DFT results

- KBiO2 in C2/c: DFT-PBEsol volume 19 Å³/atom; vs expt.: volume 18.92 Å³/atom (diffraction)
- NaZr2Te3 in R3m: DFT-PBEsol volume 26 Å³/atom
- HoScB4 in Immm: DFT (r2SCAN) volume 11 Å³/atom
- AuIn in P63/mmc: DFT (r2SCAN) volume 22 Å³/atom
- LiCa3SbO6 in R-3c: DFT (r2SCAN) volume 13 Å³/atom
- CsTaO(OH)4 in Imm2: DFT (r2SCAN) volume 11 Å³/atom
- Rb2Sr(TeO3)2 in R-3m: DFT (r2SCAN) volume 21 Å³/atom
- Y3CuO6 in Cmmm: r2SCAN+rVV10 volume 14 Å³/atom
- KLiO in P213: r2SCAN+rVV10 volume 13 Å³/atom
- ZrO2SCl4 in P-1: r2SCAN+rVV10 volume 23 Å³/atom
- KNa4(CN2)2(N3) in C2/m: DFT (r2SCAN) volume 13 Å³/atom
- BaSn2I6 in P-31m: r2SCAN+rVV10 volume 46 Å³/atom
- CdB21N21 in P-6: r2SCAN+D4 volume 12 Å³/atom
- TbPdP in P63/mmc: DFT (r2SCAN) volume 19 Å³/atom
- rhombohedral Al4C3: DFT (r2SCAN) volume 11 Å³/atom; vs expt.: volume 11.42 Å³/atom (diffraction)
- BaTeO3 in R3m: DFT (r2SCAN) volume 18 Å³/atom; vs expt.: BaTeO3 (P21/m): volume 18.76 Å³/atom (diffraction)